First-principles data

Crystal & Space group & System & Theory & Result & observed \\
\hline
Sr5LaAlHf3Ge2O18 & P21/m & - & r2SCAN & net magnetic moment μ 0.00 μ_B/atom & - \\
HgTi$_2$BC & R-3m, rhombohedral & spin polarization neglected & r2SCAN & V/N 12.6 Å³/atom & - \\
Zr$_3$N & R-3c, rhombohedral & (10-10)-oriented surface & r2SCAN & surface energy 2.04 J m⁻² & - \\
MnHf$_5$Sb$_3$ & P6$_3$/mcm, hexagonal & - & r2SCAN & bulk elastic modulus 124 GPa & - \\
Bi$_2$Co$_3$S$_2$ & I2$_1$3, cubic & - & r²SCAN+rVV10 & maximum on-site magnetic moment 0.99 Bohr magnetons; saturation magnetisation μ_0M_s 0.25 T; modulus of the electron spin polarization P(E$_F$) 27 %; energy advantage of parallel spin alignment over the best alternative arrangement 11 meV per magnetic atom & - \\
Pd$_{16}$Zr$_6$Si$_7$ & Fm-3m, cubic & (5 1 1)-oriented surface & r2SCAN & surface energy 1.75 J m⁻² & - \\
HfRu$_2$Si & Fm-3m, cubic & (2 1 0)-oriented surface & r2SCAN & surface energy 2.70 J m⁻² & - \\
Al2ZrSn4O13 & P2/m & - & HSE06 & net magnetic moment μ 0.00 μ_B/atom & - \\
scheelite-type SrMoO4 & I41/a & - & r²SCAN+U & bulk elastic modulus 73 GPa & bulk modulus = 73 GPa \\
Zr5Cd2B8Bi & P3m1 & (0001) surface & r2SCAN & surface energy 0.13 J m⁻² & - \\
TaCaNa$_2$As$_3$ & Pnma, orthorhombic & - & r2SCAN & calculated E$_{gap}$ 1.02 eV & - \\
Ni20Sn3B6 & Fm-3m & - & r2SCAN & V/N 10.2 Å³/atom & volume = 10.26 Å³/atom (diffraction) \\
AlLa$_3$O$_6$ & Cmc2$_1$, orthorhombic & - & r²SCAN+rVV10 & calculated density 5.82 g/cm^3; formation energy with respect to competing phases 44 meV/atom; E$_{coh}$ per atom 7.03 eV per atom & - \\
W2OsRh3 & Pmn21 & - & r2SCAN & bulk elastic modulus 328 GPa & - \\
ZnMg$_4$O$_5$ & I4/m, tetragonal & Cr atom occupying a Mg lattice site ($\mathrm{Cr_{Mg}}$) & r²SCAN, against HSE06's band edges & donor depth below E$_c$ 0.75 eV; depth of the deepest chromium defect level 0.80 eV & - \\
HfMgSr$_2$O$_5$ & Ima2, orthorhombic & - & r2SCAN & V/N 14.6 Å³/atom & - \\
In$_2$P$_3$N$_7$ & C2/c, monoclinic & - & r2SCAN & net magnetic moment μ 0.00 μ_B/atom & - \\
CuNi$_2$MgLi$_2$As$_3$ & Amm2, orthorhombic & - & r2SCAN & formation energy -0.48 eV per atom & - \\
GaTlO$_2$ & R32, rhombohedral & - & r2SCAN & net magnetic moment μ 0.00 μ_B/atom & - \\
Mo$_2$WNaKO$_{10}$ & P2$_1$2$_1$2$_1$, orthorhombic & - & r²SCAN+U+rVV10 & V/N 13.9 Å³/atom & - \\
Ge$_2$Se$_3$ & P-31m, trigonal & - & HSE06 & net magnetic moment μ 0.00 μ_B/atom & - \\
AlMgLiP$_2$ & P-4m2, tetragonal & - & r2SCAN & net magnetic moment μ 0.00 μ_B/atom & - \\
Mo$_7$Al$_5$N$_{14}$ & Cmcm, orthorhombic & - & r2SCAN & shear modulus of elasticity 205 GPa; E 497 GPa & - \\
Ba3Sc2O5F2 & I4/mmm & - & HSE06 & ε$_{inf}$ 3.42; lowest optical phonon frequency at Γ 63 cm⁻¹; max. Gamma-point phonon frequency (incl. LO/TO splitting) 752 cm⁻¹ & - \\
AcKN$_2$H$_2$ & Cm, monoclinic & - & r2SCAN & net magnetic moment μ 0.00 μ_B/atom & - \\
BaCu2Te2 & Pnma & - & r2SCAN & V/N 25.9 Å³/atom & - \\
Rb3Y4Cu6O4I13 & Pmma & neutral Cu vacancy & r2SCAN & vacancy-induced change in total magnetic moment 0.97 Bohr magnetons & - \\
Sn$_4$Cu$_4$Sc$_3$Na$_2$ & R-3m, rhombohedral & - & r²SCAN+rVV10 & net magnetic moment μ 0.00 μ_B/atom & - \\
Li3SiS & R-3m & - & r²SCANh & calculated lowest direct bandgap 2.52 eV; calculated density 1.68 g/cm^3; formation energy with respect to competing phases 30 meV/atom & - \\
Li3PaO4 & Pm-3n & - & r2SCAN & shear modulus of elasticity 69 GPa; E 183 GPa & - \\
MoP2S & P-1 & (101) surface & r2SCAN & work function Φ 5.05 eV & - \\
Cs$_3$Ga$_2$N$_2$H$_5$F$_8$ & P1, triclinic & - & HSE06 & calculated E$_{gap}$ 4.72 eV & - \\